First-principles data

| Compound | Symmetry | Case | Theory | Pourbaix decomposition energy at pH 12.5 and 1.23 V [eV atom⁻¹] | Dissolved plus gaseous atom fraction on an O- and H-free basis (pH = 12.5, E = 1.23 V) [%] | Volume of oxygen-bearing solid decomposition products relative to the original volume at 1.23 V and pH 12.5 |
|---|---|---|---|---|---|---|
| orthorhombic CuMn2O6H | No. 31 | pH: 12.5 | a Pourbaix diagram (r²SCAN+rVV10, with tabulated energies of ions and oxides) | 0.03 | 0.0 | 0.9 |